First-principles data

MoNiCu2 in P4mm, (110) facet, 7.3 Å film by HSE -> theoretical E_gap 0.00 eV
Pd2Cu in I4/mmm, (001) surface, 11.0 Å film by HISS -> theoretical E_gap 0.00 eV
fcc zirconium, (110) facet, 7.9 Å film by r²SCAN -> theoretical E_gap 0.00 eV [expt.: bulk Zr (P63/mmc): band gap = 0 eV (a metal, no gap)]
MgZn3O4 in P21/m, (010) surface, 6.0 Å film by HSE -> theoretical E_gap 2.04 eV [expt.: Mg0.25Zn0.75O (alloy, wurtzite, P63mc): band gap = 3.8 eV (film, 300 K, optical absorption)]
FePd2SeS in Ima2 by HSE -> theoretical E_gap 0.00 eV
KNaTc2Cl12 in R-3m by SOGGA -> theoretical E_gap 0.00 eV
Ba4SrAu in P21/m by HSE -> theoretical E_gap 0.00 eV
TiTa2W2Mo4 in C2/m, (100) facet, 6.4 Å film by HISS -> theoretical E_gap 0.00 eV
TlCdSbCl6 in P312, (11-20) surface, 6.8 Å film by SCAN -> theoretical E_gap 3.90 eV
SnZrBr6 in R-3, (11-20) facet, 13.6 Å film by HISS (remark: doubtful: the cells may differ in a second way, such as a distortion that only some of them made, so their differences needn't come from the stated change) -> theoretical E_gap 3.66 eV
CaAgCuSi2, (100) film, about 8 Å thick, with Cd for the outermost Ag by r²SCAN -> theoretical E_gap 0.00 eV
CoAl12 in Im-3, (001) facet, 11.1 Å film by HSE -> theoretical E_gap 0.00 eV
Sr3BeN2O in P4/mmm by HISS -> theoretical E_gap 2.62 eV
Sc4Ir2Rh in R-3m by r²SCAN -> theoretical E_gap 0.00 eV
Zr3FeCu in C2/m, (100) facet, 7.8 Å film by HSE -> theoretical E_gap 0.00 eV
V3S2 in I4/mmm, atomically thin sheet, 3 layers by HSE06+D3(BJ) -> theoretical E_gap 0.00 eV
PdSnS in Pca21, (010) surface, 18.3 Å film by HSE -> theoretical E_gap 0.00 eV
MgZrSn, (001)-oriented film, about 8 Å thick (on the ordered crystal's own axes), with Pb for the outermost Sn by HSE -> theoretical E_gap 0.00 eV
EuIn4, (110)-oriented film, about 9 Å thick, with Tl for the outermost In by HISS -> theoretical E_gap 0.00 eV
Y6AsBi3Sb2 in C2 by HSE -> theoretical E_gap 0.00 eV
LaY4Al2 in R-3m, (10-11) facet, 4.5 Å film by HSE -> theoretical E_gap 0.00 eV
ordered Ba0.5Sr0.5ZnSi0.5Sn0.5 in P3m1, (11-20) facet, 8.9 Å film by r2SCAN+SOC -> theoretical E_gap 0.43 eV
Ca2PdAu in Fm-3m, (110) facet, 5.0 Å film by HISS+SOC -> theoretical E_gap 0.00 eV
HfTe2 (hafnium ditelluride) in R-3m, atomically thin sheet, 3 layers by HSE06+D3(BJ) -> theoretical E_gap 0.00 eV